Calculated properties

crystal & symmetry & case & lab value & method & remark & result \\
\hline
Ga2TeSe2 & I41md & - & - & rev-vdW-DF2 & - & E$_f$ -0.5 eV/atom \\
In2Se5 & C2/m & - & - & DD-r2SCANH with spin-orbit coupling & - & smallest vertical gap relative to the band gap E$_g$, both from DD-r2SCANH 0.21 eV \\
δ-Y$_2$S$_3$ & - & - & - & r2SCAN meta-GGA & - & incompressibility 71 GPa \\
Co$_3$Ni$_5$ & Cmmm & - & - & r2SCAN, for the best-conducting or the mean polarisation & above a zero of ε1 at 6.05 eV that is too damped to count & lowest plasmon energy for the most conductive or the average polarisation 11.64 eV \\
AgAlSiO$_4$ & R3c & - & - & r2SCAN meta-GGA & - & E$_f$ -2.5 eV/atom \\
ThAsSe & P4/nmm & - & - & r2SCAN meta-GGA & - & mass per unit volume 8.74 g/cm3; energy relative to the most stable decomposition products 13 meV atom⁻¹; cohesive energy (E$_{coh}$) 5.42 eV/atom; total DOS at the Fermi energy 0.32 per eV per atom \\
Ni$_3$Sn$_4$ & C2/m & - & - & r2SCAN, for the best-conducting or the mean polarisation & above a zero of ε1 at 2.58 eV that is too damped to count & lowest plasmon energy for the most conductive or the average polarisation 15.33 eV \\
Nd2Pt3Sn5 & Cmc21 & - & - & r2SCAN meta-GGA & - & ξ$_{clean}$ (r²SCAN) 1942 nm; clean-limit London penetration depth (r2SCAN) 116 nm; electron–phonon coupling constant times mean square phonon energy in r2SCAN 48 meV²; logarithmic average phonon frequency ω$_{log}$ in r2SCAN 9.1 meV \\
ZnFeCrO$_4$ spinel & Imma & - & - & HSE06 hybrid DFT & - & theoretical E$_g$ 2.6 eV \\
Sr$_2$La$_2$MgZr$_3$O$_{12}$ & P1 & ($\bar{1}$12)-oriented surface & - & r2SCAN meta-GGA & - & surface formation energy 1.3 J/m2 \\
Y$_4$SnTe$_3$ & Cmmm & - & - & DFT-LDA & - & elastic shear modulus 37 GPa; modulus of elasticity 93 GPa \\
Nb5Ga3 & I4/mcm & - & - & DFT (PBEsol) & - & incompressibility 180 GPa \\
Mg2Cd3TeS4 & I-4m2 & - & - & perturbation theory (r2SCAN) & - & electronic relative permittivity ε$_{el}$ provided to AMSET 5.2 \\
Mg2Si5N8 & Cc & (110) surface & - & r2SCAN meta-GGA & - & surface formation energy 2.1 J/m2 \\
Li$_4$Pd$_3$ & I4/mmm & wavelength: 2480, thickness: 10 & - & r2SCAN meta-GGA & - & yellowness (b*) 2; chroma 3; flat-surface solar absorptance 31 %; T$_{vis}$ (daylight, 10 nm thick film) 39 %; spectral width of the hyperbolic region 0.00 eV; reflectance contrast between polarisations at 2480 nm 13 points \\
Ba$_3$WN$_4$ & Pbca & - & - & r2SCAN meta-GGA & - & magnetic moment 0.0 μB per atom \\
Cu$_2$CdSiTe$_3$S & Cm & - & - & r2SCANh & - & E$_f$ -0.4 eV/atom \\
Hf$_3$Pd$_4$Si$_4$ & Immm & - & - & the Boltzmann equation for a metal (r2SCAN, scaled by Ziman's formula, with PBEsol's spin-orbit correction) & - & r2SCAN Ziman electron-phonon resistivity at 77 K, SOC-corrected where applicable 8.27 μΩ cm \\
orthorhombic YF3 & Pnma & - & - & r2SCAN meta-GGA & - & κ$_{ph}$,a (300 K, r2SCAN BTE) 5.01 W m-1 K-1; lattice contribution to the thermal conductivity along b at room temperature (Boltzmann transport, r2SCAN meta-GGA) 4.95 W m-1 K-1; r2SCAN BTE lattice thermal conductivity along c at room temperature 3.16 W m-1 K-1; Λ at κ$_{cum}$/κ$_L$ = 0.5 (r2SCAN phonon BTE, 300 K) 11.4 nm; κ$_L$ (avg., isotopically pure, 300 K, r2SCAN-BTE) 4.37 W m-1 K-1; Γ$_{4ph}$/Γ$_{total}$ of heat-carrying phonons at room temperature (r2SCAN, BTE) 6.3 % \\
Sr$_3$Ga$_2$P$_4$ & Pnnm & - & - & r2SCAN+rVV10 & - & volume 25 Å3/atom \\
Cd$_4$Te$_3$Se & Pmm2 & - & - & r2SCAN+rVV10 & - & E$_f$ -0.6 eV/atom \\
Hf$_2$ZnSb$_3$ & P$\bar{4}$m2 & - & - & r2SCAN meta-GGA & - & ρ$_{ph}$(300 K) along the best-conducting direction (r2SCAN) 31.27 μΩ cm \\
Mn$_6$Co$_6$Ga$_3$Ge & R$\bar{3}$m & (01$\bar{1}$8)-oriented surface & - & r2SCAN meta-GGA & - & surface formation energy 2.0 J/m2 \\
WC-type ZrSe & - & - & - & DFT (PBEsol) & - & magnetic moment 0.0 μB per atom \\
Ba$_2$CoO$_3$ & Immm & - & - & r2SCAN+rVV10 & - & largest atom-resolved magnetic moment 2.35 Bohr magnetons; saturation magnetization 0.00 T; energy of the lowest non-ferromagnetic order relative to the ferromagnetic state -8 meV per magnetic atom \\
Rb$_2$AgPS$_4$ & P$\bar{1}$ & - & - & the Bethe-Salpeter equation for an X-ray absorption spectrum (on r2SCAN's bands) & at one of S's 4 sites & S K-edge XANES first-peak cross section (BSE) 0.24 Mb \\
Mg2SbN3 & C2/m & - & - & G₀W₀@r2SCAN (with r2SCAN's spin-orbit coupling added) & - & theoretical direct QP gap (G₀W₀+SOC) 3.79 eV; theoretical difference between the direct and fundamental band gaps (G0W0+SOC) 0.06 eV \\
Y$_4$RuIn$_3$ & Im$\bar{3}$m & - & - & r2SCAN meta-GGA & - & magnetic moment 0.0 μB per atom \\
Li$_5$YS$_4$ & C2/m & temperature: 300 & - & r2SCAN+rVV10 & - & r2SCAN BTE lattice thermal conductivity along c at room temperature 1.74 W m-1 K-1 \\
Ag2NiO2 & C2/m & - & band gap = 0 eV (a metal, no gap) & r2SCAN+DMFT at 600 K with no U on the anions & - & conductivity spectral weight from 0 to 0.5 eV in DMFT, normalised to its band-theory value 77 %; visible light transmittance of a 10 nm film (DMFT) 47.1 %; fraction of incident solar energy absorbed by the flat metal surface in DMFT 50 %; α$_{DMFT}$(λ = 633 nm) 34.3 per μm; reflectance at a wavelength of 633 nm from dynamical mean-field theory 38 %; energy gap of the paramagnetic phase in the DMFT optical-response calculation 0.0 eV \\
CuGaGeS$_4$ & I$\bar{4}$ & - & CuGaGeS4 (tetragonal): density = 3.88 g/cm³ (calculated from lattice parameters, X-ray) & HSE06 hybrid DFT & - & theoretical direct band gap 2.16 eV; mass per unit volume 3.89 g/cm3; energy relative to the most stable decomposition products 33 meV atom⁻¹ \\
ScNiAl$_2$ & Cmcm & (170)-oriented surface, no spin & - & r2SCAN meta-GGA & - & surface formation energy 1.8 J/m2 \\